Computed values

Crystal, Symmetry, Theory, Result, experiment
lithium hydride (LiH), No. 225, PBEsol, shear modulus (isotropic average) 44.8 GPa; isotropic Young's modulus 95.8 GPa; aggregate Poisson's ratio 0.0692; stiffness matrix element C11 90.4 GPa; stiffness matrix element C12 10.4 GPa; stiffness matrix element C13 10.4 GPa, "shear modulus = 35 GPa (polycrystal, 298 K, 7Li isotope, ultrasound), Young's modulus = 78.1 GPa (polycrystal, 298 K, 6Li isotope, ultrasound), Poisson's ratio = 0.08 (polycrystal, 298 K, 7Li isotope, ultrasound), C11 = 67.2 GPa (B1, single crystal, 298 K), C12 = 15 GPa (single crystal, 298 K, natural Li isotopes, adiabatic)"
CeRhIn5, P4/mmm, vdW-DF2, shear modulus (isotropic average) 24.9 GPa; isotropic Young's modulus 63.3 GPa; aggregate Poisson's ratio 0.269; stiffness matrix element C11 82.6 GPa; stiffness matrix element C12 23.6 GPa; stiffness matrix element C13 30.9 GPa, "C11 = 146.7 GPa (tetragonal HoCoGa5 type, single crystal, 300 K, resonant ultrasound spectroscopy), C12 = 45.8 GPa (tetragonal HoCoGa5 type, single crystal, 300 K, resonant ultrasound spectroscopy), C13 = 54 GPa (tetragonal HoCoGa5 type, single crystal, 300 K, resonant ultrasound spectroscopy)"
titanium silicon carbide MAX phase, -, optB86b-vdW, shear modulus (isotropic average) 144 GPa; isotropic Young's modulus 344 GPa; aggregate Poisson's ratio 0.199; stiffness matrix element C11 373 GPa; stiffness matrix element C12 91.6 GPa; stiffness matrix element C13 107 GPa, "shear modulus = 144 GPa (polycrystal, 298 K, resonant ultrasound spectroscopy), Young's modulus = 320 GPa (312 MAX phase, ceramic, approximate), Poisson's ratio = 0.2"
perovskite KZnF3, Pm-3m, r²SCANh, shear modulus (isotropic average) 41.0 GPa; isotropic Young's modulus 106 GPa; aggregate Poisson's ratio 0.295; stiffness matrix element C11 148 GPa; stiffness matrix element C12 55.3 GPa; stiffness matrix element C13 55.3 GPa, "shear modulus = 39.2 GPa (cubic perovskite, 295 K, Hill average of measured single-crystal elastic constants, ultrasonic pulse), Poisson's ratio = 0.289 (cubic perovskite, 295 K, Hill average of measured single-crystal elastic constants, ultrasonic pulse), C11 = 134.5 GPa, C12 = 52.7 GPa"
niobium triselenide (NbSe3), No. 11, LDA, shear modulus (isotropic average) 26.9 GPa; isotropic Young's modulus 68.7 GPa; aggregate Poisson's ratio 0.275; stiffness matrix element C11 60.8 GPa; stiffness matrix element C12 21.5 GPa; stiffness matrix element C13 34.0 GPa, "Young's modulus = 250 GPa (298 K, along chain axis, vibrating reed)"
cubic zinc telluride, -, PBE0, shear modulus (isotropic average) 24.6 GPa; isotropic Young's modulus 63.0 GPa; aggregate Poisson's ratio 0.281; stiffness matrix element C11 69.6 GPa; stiffness matrix element C12 37.2 GPa; stiffness matrix element C13 37.2 GPa, "shear modulus = 23.5 GPa, Young's modulus = 61 GPa (literature aggregate value), Poisson's ratio = 0.3 (isotropic average of measured elastic constants), C11 = 71.3 GPa (300 K), C12 = 40.8 GPa (zincblende, 298 K)"
rock-salt ytterbium monosulfide, -, rev-vdW-DF2, shear modulus (isotropic average) 54.1 GPa; isotropic Young's modulus 129 GPa; aggregate Poisson's ratio 0.190; stiffness matrix element C11 186 GPa; stiffness matrix element C12 11.3 GPa; stiffness matrix element C13 11.3 GPa, -
calcite-type cobalt carbonate, -, HSEsol, shear modulus (isotropic average) 66.1 GPa; isotropic Young's modulus 172 GPa; aggregate Poisson's ratio 0.299; stiffness matrix element C11 286 GPa; stiffness matrix element C12 119 GPa; stiffness matrix element C13 89.2 GPa, -
hexagonal tungsten carbide, -, RPBE, shear modulus (isotropic average) 274 GPa; isotropic Young's modulus 661 GPa; aggregate Poisson's ratio 0.205; stiffness matrix element C11 681 GPa; stiffness matrix element C12 222 GPa; stiffness matrix element C13 164 GPa, "shear modulus = 270 GPa (298 K), Young's modulus = 710 GPa, Poisson's ratio = 0.22 (298 K), C11 = 720 GPa (single crystal), C12 = 254 GPa (single crystal), C13 = 267 GPa (single crystal)"
gamma-germanium nitride, -, vdW-DF3-opt2, shear modulus (isotropic average) 163 GPa; isotropic Young's modulus 393 GPa; aggregate Poisson's ratio 0.203; stiffness matrix element C11 361 GPa; stiffness matrix element C12 151 GPa; stiffness matrix element C13 151 GPa, shear modulus = 188 GPa (laser ultrasonics)
magnetite (Fe3O4), Fd-3m, PBEsol, shear modulus (isotropic average) 56.0 GPa; isotropic Young's modulus 152 GPa; aggregate Poisson's ratio 0.362; stiffness matrix element C11 249 GPa; stiffness matrix element C12 151 GPa; stiffness matrix element C13 151 GPa, "shear modulus = 55.5 GPa (ultrasonic interferometry in a multi-anvil press), Young's modulus = 219 GPa (magnetite), Poisson's ratio = 0.263 (cubic, polycrystal, 293 K, isotropic average from single-crystal data), C11 = 273 GPa (magnetite, single crystal, 298 K), C12 = 106 GPa (magnetite, single crystal, 298 K)"
Pd, Fm-3m, rVV10, shear modulus (isotropic average) 43.7 GPa; isotropic Young's modulus 120 GPa; aggregate Poisson's ratio 0.374; stiffness matrix element C11 188 GPa; stiffness matrix element C12 144 GPa; stiffness matrix element C13 144 GPa, "shear modulus = 43 GPa (polycrystal, 298 K, coarse-grained, ultrasonic), Young's modulus = 121 GPa, Poisson's ratio = 0.385 (fcc), C11 = 227.1 GPa (fcc, 298 K), C12 = 176 GPa (cubic, single crystal, 298 K, adiabatic)"
hexagonal rhenium diboride, -, r²SCAN, shear modulus (isotropic average) 292 GPa; isotropic Young's modulus 688 GPa; aggregate Poisson's ratio 0.178; stiffness matrix element C11 675 GPa; stiffness matrix element C13 127 GPa; stiffness matrix element C33 1079 GPa, "shear modulus = 273 GPa (hexagonal ReB2 type, 295 K, resonant ultrasound spectroscopy), Young's modulus = 712 GPa, Poisson's ratio = 0.163 (polycrystal, 300 K, resonant ultrasound spectroscopy), C11 = 674 GPa (hexagonal ReB2 type, 295 K, resonant ultrasound spectroscopy), C13 = 185 GPa (295 K, resonant ultrasound spectroscopy), C33 = 1023 GPa (hexagonal ReB2 type, 295 K, resonant ultrasound spectroscopy)"
osmium (Os), No. 194, LDA, shear modulus (isotropic average) 290 GPa; isotropic Young's modulus 716 GPa; aggregate Poisson's ratio 0.236; stiffness matrix element C11 821 GPa; stiffness matrix element C12 254 GPa; stiffness matrix element C13 249 GPa, "shear modulus = 275.2 GPa (single crystal, Hill average of measured single-crystal constants), Young's modulus = 620 GPa (hexagonal, 298 K), Poisson's ratio = 0.253 (A3 (hcp)), C11 = 749.5 GPa (single crystal, 300 K), C12 = 229.9 GPa (single crystal, 300 K), C13 = 217.8 GPa (single crystal, 300 K)"
chalcopyrite copper gallium telluride, -, LAK, shear modulus (isotropic average) 28.0 GPa; isotropic Young's modulus 70.5 GPa; aggregate Poisson's ratio 0.257; stiffness matrix element C11 72.7 GPa; stiffness matrix element C12 33.5 GPa; stiffness matrix element C13 36.7 GPa, "Young's modulus = 60.4 GPa (chalcopyrite, ultrasound)"
orthorhombic samarium aluminate, -, BEEF-vdW, shear modulus (isotropic average) 111 GPa; isotropic Young's modulus 277 GPa; aggregate Poisson's ratio 0.241; stiffness matrix element C11 274 GPa; stiffness matrix element C12 103 GPa; stiffness matrix element C13 99.5 GPa, "shear modulus = 123 GPa (perovskite, isotropic aggregate)"
potassium lead chloride (KPb2Cl5), No. 14, BEEF-vdW, shear modulus (isotropic average) 8.97 GPa; isotropic Young's modulus 22.0 GPa; aggregate Poisson's ratio 0.225; stiffness matrix element C11 30.6 GPa; stiffness matrix element C12 7.0 GPa; stiffness matrix element C13 13.3 GPa, "shear modulus = 14.3 GPa (G66, approximate), Young's modulus = 27 GPa (E3, approximate)"
cubic potassium manganese fluoride, -, HSE06, shear modulus (isotropic average) 30.5 GPa; isotropic Young's modulus 79.3 GPa; aggregate Poisson's ratio 0.301; stiffness matrix element C11 119 GPa; stiffness matrix element C12 40.0 GPa; stiffness matrix element C13 40.0 GPa, "shear modulus = 30.96 GPa (cubic perovskite, 298 K, Hill average of single-crystal elastic constants, ultrasonic pulse), Poisson's ratio = 0.294 (perovskite, single crystal, 298 K, Hill average of single-crystal constants, ultrasonic pulse), C11 = 115.3 GPa (perovskite, 293 K, sound velocity), C12 = 39.7 GPa (perovskite, 293 K, sound velocity)"
Nb2AlC MAX phase, No. 194, vdW-DF-cx, shear modulus (isotropic average) 120 GPa; isotropic Young's modulus 295 GPa; aggregate Poisson's ratio 0.233; stiffness matrix element C11 327 GPa; stiffness matrix element C12 99.3 GPa; stiffness matrix element C13 125 GPa, "shear modulus = 117 GPa, Young's modulus = 286 GPa, Poisson's ratio = 0.21"
tetraberyllium boride (Be4B), No. 129, PBEsol, shear modulus (isotropic average) 153 GPa; isotropic Young's modulus 337 GPa; aggregate Poisson's ratio 0.100; stiffness matrix element C11 378 GPa; stiffness matrix element C12 -13.5 GPa; stiffness matrix element C13 55.3 GPa, "shear modulus = 135 GPa (ceramic, contains BeO and BeB2 impurities, some porosity), Poisson's ratio = 0.094 (ceramic, 1.5% voids)"
spinel tin nitride, -, SCAN, shear modulus (isotropic average) 107 GPa; isotropic Young's modulus 269 GPa; aggregate Poisson's ratio 0.257; stiffness matrix element C11 280 GPa; stiffness matrix element C12 137 GPa; stiffness matrix element C13 137 GPa, "shear modulus = 64 GPa (γ, spinel, nanoindentation)"
FeV2O4, Fd-3m, HSEsol, shear modulus (isotropic average) 45.0 GPa; isotropic Young's modulus 125 GPa; aggregate Poisson's ratio 0.388, -
Mn2Al3Si3O11(OH)3, No. 11, LDA, shear modulus (isotropic average) 84.6 GPa; isotropic Young's modulus 215 GPa; aggregate Poisson's ratio 0.270; stiffness matrix element C11 244 GPa; stiffness matrix element C12 104 GPa; stiffness matrix element C13 94.3 GPa, -
jadarite NaLiHSiB3O8, -, r²SCAN, shear modulus (isotropic average) 38.2 GPa; isotropic Young's modulus 94.3 GPa; aggregate Poisson's ratio 0.235; stiffness matrix element C11 126 GPa; stiffness matrix element C12 28.5 GPa; stiffness matrix element C13 13.9 GPa, -
cubic Laves phase GdAl2, -, PBE0, shear modulus (isotropic average) 67.9 GPa; isotropic Young's modulus 160 GPa; aggregate Poisson's ratio 0.177; stiffness matrix element C11 183 GPa; stiffness matrix element C12 32.3 GPa; stiffness matrix element C13 32.3 GPa, "C11 = 161 GPa, C12 = 34.92 GPa (4 K, measured elastic constants)"
cubic RbBH4, F-43m, PBE, shear modulus (isotropic average) 7.17 GPa; isotropic Young's modulus 17.9 GPa; aggregate Poisson's ratio 0.251; stiffness matrix element C11 26.5 GPa; stiffness matrix element C12 4.7 GPa; stiffness matrix element C13 4.7 GPa, -
rock-salt lead telluride, No. 225, revPBE, shear modulus (isotropic average) 22.5 GPa; isotropic Young's modulus 55.7 GPa; aggregate Poisson's ratio 0.236; stiffness matrix element C11 94.0 GPa; stiffness matrix element C12 5.8 GPa; stiffness matrix element C13 5.8 GPa, "shear modulus = 21.1 GPa (rock salt, ultrasonic sound velocity), Young's modulus = 56.9 GPa, Poisson's ratio = 0.27 (cubic, polycrystal, 293 K), C11 = 104 GPa (rock salt, 300 K), C12 = 7.65 GPa (303.2 K, measured by Houston et al.)"
Lu, P63/mmc, optB88-vdW, shear modulus (isotropic average) 33.7 GPa; isotropic Young's modulus 82.5 GPa; aggregate Poisson's ratio 0.225; stiffness matrix element C11 95.6 GPa; stiffness matrix element C12 29.4 GPa; stiffness matrix element C13 25.0 GPa, "shear modulus = 27.2 GPa (hcp), Young's modulus = 68 GPa (polycrystal, 298 K), Poisson's ratio = 0.261 (polycrystal, 295 K), C11 = 86.2 GPa (single crystal), C12 = 32 GPa (hcp, single crystal, 300 K, adiabatic), C13 = 28.1 GPa (hcp, single crystal, 147.4 K)"
wurtzite InN, P63mc, RPBE, shear modulus (isotropic average) 52.6 GPa; isotropic Young's modulus 136 GPa; aggregate Poisson's ratio 0.297; stiffness matrix element C11 189 GPa; stiffness matrix element C12 83.3 GPa; stiffness matrix element C13 67.4 GPa, "C12 = 104 GPa (298 K); InN (P63mc): C11 = 225 GPa (film, grazing-incidence inelastic x-ray scattering), C13 = 108 GPa (film, grazing-incidence inelastic x-ray scattering)"
zinc-blende copper(I) bromide, -, B3LYP, shear modulus (isotropic average) 12.4 GPa; isotropic Young's modulus 33.3 GPa; aggregate Poisson's ratio 0.345; stiffness matrix element C11 45.1 GPa; stiffness matrix element C12 31.2 GPa; stiffness matrix element C13 31.2 GPa, "C11 = 43.5 GPa, C12 = 34.9 GPa"
orthorhombic gadolinium aluminate, -, RPBE, shear modulus (isotropic average) 102 GPa; isotropic Young's modulus 255 GPa; aggregate Poisson's ratio 0.251; stiffness matrix element C11 260 GPa; stiffness matrix element C12 113 GPa; stiffness matrix element C13 99.6 GPa, "shear modulus = 120 GPa (perovskite, isotropic aggregate)"
cubic potassium tantalate, -, r²SCAN+rVV10, shear modulus (isotropic average) 137 GPa; isotropic Young's modulus 339 GPa; aggregate Poisson's ratio 0.235; stiffness matrix element C11 474 GPa; stiffness matrix element C12 83.6 GPa; stiffness matrix element C13 83.6 GPa, "shear modulus = 124 GPa, Young's modulus = 316 GPa, Poisson's ratio = 0.27, C11 = 434.4 GPa (cubic perovskite, single crystal, Brillouin scattering), C12 = 102.7 GPa (cubic perovskite, single crystal, Brillouin scattering)"